Calculated properties

Within RS-DDH, chalcopyrite magnesium silicon arsenide is found to have a calculated max. energy gap near EF of 1.823 eV and a calculated electronic gap between occupied and empty levels of 1.823 eV. Experimentally, it has a band gap of 1.83 eV.